1. Sn2GeSeTe2 (P3m1): LDA (remark: doubtful: it includes the strain energy of another functional's geometry) E_f -0.23 eV atom⁻¹
2. NbMoRuCo (F-43m), +2.4% uniaxial strain along [111]: r2SCAN magnetic moment per atom 0.75 μB per atom
3. Na2Mg2AsP (P-4m2): PET-OMAD-S (machine-learned potential) K_0 42 GPa
4. BaTi2O5 (Pnma), +1.6% uniaxial strain along [010], other dimensions held: SOGGA11 calculated E_gap 2.95 eV; vs measured: BaTi2O5 (C2): optical gap = 3.4 eV (roughly, at an unstated temperature, from the optical absorption edge, on a single crystal)
5. Nb2CoIrSi2 (P-4m2): HSE06 calculated E_gap 1.27 eV
6. L12 Fe3Ga (Pm-3m), -1.5% uniaxial strain along [111]: HSE06 calculated E_gap 0.00 eV
7. Sr2Al3GaSe8 (Pm): vdW-DF-C09 CBM effective mass 0.23 m_e
8. Zn5Ir6Al (Immm), -1% uniaxial strain along [100]: HSE06 calculated E_gap 0.00 eV
9. MnCu2SO6 (R3): HSE06 (remark: doubtful) magnetic moment per atom 0.30 μB per atom
10. Ag2Te2Se (C2/m), -4.5% biaxial strain in the (001) plane, other dimensions held: M11-L DOS within ~0.2 eV of E_F 0.515 states/eV per atom
11. KCN (R3m), at 5 GPa: HSE06 calculated minimum direct energy gap 7.301 eV, reciprocal of the direction-averaged inverse hole effective mass 3.475 m_e
12. Hf2FePtSb2 (I-42d), +2.4% biaxial strain in the (001) plane, other dimensions held: HSE06 ⟨d_NN⟩ 2.677 Å, shortest Hf nearest-neighbour distance 2.673 Å, longest Hf bond length in the first coordination shell 3.375 Å
13. CrMo3C2N2 (P3m1): HSE06 lowest ω_opt(Γ) (< 0 if imaginary) 145.7 cm-1
14. BaPO3 (Fm-3m): HSE06 E_f -1.95 eV atom⁻¹
15. AuAlSnSe4 (P1): AM05 (remark: doubtful: it includes the strain energy of another functional's geometry) E_f -0.33 eV atom⁻¹
16. CuSnGeO5 (C2/c): PBEsol E_f -1.32 eV atom⁻¹
17. Na2WF6 (Immm): PBEsol DOS within ~0.2 eV of E_F 0.997 states/eV per atom, shear modulus (VRH average) 33.38 GPa, Young's modulus (Voigt–Reuss–Hill average) 84.67 GPa, VRH Poisson's ratio 0.268, polycrystalline longitudinal elastic wave velocity v_l 4.478 km s⁻¹, isotropic aggregate V_S 2.519 km s⁻¹
18. Ta3Nb5 (R32): PBEsol reflectivity at 589 nm 64.92 %, 589 nm refractive index 3.195, 589 nm extinction coefficient 4.340, 193 nm refractive index 1.316, 193 nm extinction coefficient 3.052
19. PuRh2Si2 (I4/mmm), +2% biaxial strain in the (100) plane: r2SCAN (remark: not the ground state) magnetic moment per atom 1.10 μB per atom
20. RbAuF4 (P4/mmm): SevenNet-0 (machine-learned potential) cell volume per atom 20.9 A^3/atom; vs measured: RbAuF4 (I4/mcm): volume = 18.86 Å³/atom (diffraction)
21. Nb3Sb (Pm-3n), +1% uniaxial strain along [001]: r2SCAN mass density 8.998 g/cm³, ⟨d_NN⟩ 2.716 Å, shortest Sb nearest-neighbour distance 2.945 Å, longest Sb bond length in the first coordination shell 2.971 Å, mean strain normal to the load axis -0.230 %; vs measured: unstrained Nb3Sb (β-W, Pm-3n): density = 9.126 g/cm³
22. TiHfCN (R3m): PBEsol mass density 9.757 g/cm³, ⟨d_NN⟩ 2.186 Å, a 3.125 Å, lattice parameter c 15.24 Å, average distance from the Ti site to its 6 nearest neighbors 2.175 Å
23. CrN (I4/mmm): PBEsol a 2.888 Å, lattice parameter c 4.064 Å, mass density 6.470 g/cm³, ⟨d_NN⟩ 2.032 Å; vs measured: CrN (cubic, Fm-3m): density = 6.14 g/cm³ (theoretical)
24. ScVTa2O8 (P2): PBEsol E_f -2.97 eV atom⁻¹